Computed values

With HSE12s, we obtain for rhombohedral Au2 P1 Se1 in R-3m an atomic volume of 19 Å^3/atom.

With MACE-MPA-0 (machine-learned potential), we obtain for tetragonal Ni1 Se4 Y5 in I4/m ((001) plane strained biaxially by +1.6%) an atomic volume of 25 Å^3/atom.

Calculations on monoclinic N2 Ti1 V1 in C2/m with DFT-PBEsol yield an atomic volume of 9 Å^3/atom.

With HISS, we obtain for Fe5Co4Si3 in Imm2 an atomic volume of 11 Å^3/atom.

With DFT-PBEsol, we obtain for orthorhombic I4 Na2 Pb1 in Cmmm an atomic volume of 38 Å^3/atom.

Calculations on tetragonal Al1 Ta1 in P4/mmm with DFT-r2SCAN yield an atomic volume of 17 Å^3/atom.

Calculations on AgIn2F7 in R-3m with DFT-PBEsol yield an atomic volume of 13 Å^3/atom.

Calculations on tetragonal Bi2 Ca1 S4 in I422 with DFT-r2SCAN yield an atomic volume of 26 Å^3/atom.

With SevenNet-0 (machine-learned potential), we obtain for tetragonal Mn1 Ru5 Si4 in P4/mmm (remark: not the ground state) an atomic volume of 13 Å^3/atom.

With PET-OMat-S (machine-learned potential), we obtain for cubic Ce3 Fe1 In1 in Pm-3m an atomic volume of 26 Å^3/atom.

With MACE-MPA-0+D3(BJ) (machine-learned potential), we obtain for rhombohedral lutetium sesquisulfide in R-3m ((0001) plane strained biaxially by +1%) an atomic volume of 25 Å^3/atom.

Calculations on orthorhombic Cu3 Ni1 Ru1 in Imm2 with DFT-PBEsol yield an atomic volume of 12 Å^3/atom.

With r²SCAN+D4, we obtain for In4Ga2Te3Se3 in P3m1 (at 8 GPa) an atomic volume of 26 Å^3/atom.

With HSEsol, we obtain for TiAu4 in I4/m (+2% biaxial strain in the (001) plane) an atomic volume of 16 Å^3/atom.

With MACE-MPA-0 (machine-learned potential), we obtain for orthorhombic trichromium dicarbide in Cmcm an atomic volume of 9 Å^3/atom. When Cr3C2 (Pnma) is measured, the volume is 8.98 Å³/atom (diffraction).

With DFT-PBEsol, we obtain for hexagonal Al2 Ga1 La2 Sn1 in P-6m2 an atomic volume of 25 Å^3/atom.

Calculations on monoclinic Ag4 C4 N4 S1 Te3 in Pm ((001) plane strained biaxially by +1.5%) with MACE-MPA-0 (machine-learned potential) yield an atomic volume of 26 Å^3/atom.

With PET-OMAD-S+D3(BJ) (machine-learned potential), we obtain for orthorhombic perovskite potassium metaniobate (P = 2.5 GPa) an atomic volume of 12 Å^3/atom. In experiments on KNbO3 (Amm2) at ambient pressure, the volume is 12.94 Å³/atom (diffraction).

With PET-OMat-S (machine-learned potential), we obtain for Ga5InN6 in Pmm2 an atomic volume of 12 Å^3/atom.

Calculations on orthorhombic Fe5 Ir1 in Cmmm with DFT-PBEsol yield an atomic volume of 12 Å^3/atom.

With SG4, we obtain for Pb3HgSSe3 in Cm an atomic volume of 28 Å^3/atom.

With PET-OMat-S (machine-learned potential), we obtain for TiNi4Si5 in P4/mmm an atomic volume of 12 Å^3/atom.

Calculations on tetragonal Co2 Cu2 Hf3 in I4/mmm (P = 3 GPa) with DFT-PBEsol yield an atomic volume of 15 Å^3/atom.

Calculations on Fe5GaSn2 in I4/mmm with DFT (LDA) (remark: doubtful: it relaxed to a cell whose proportions differ from the given one's by over 8%) yield an atomic volume of 12 Å^3/atom.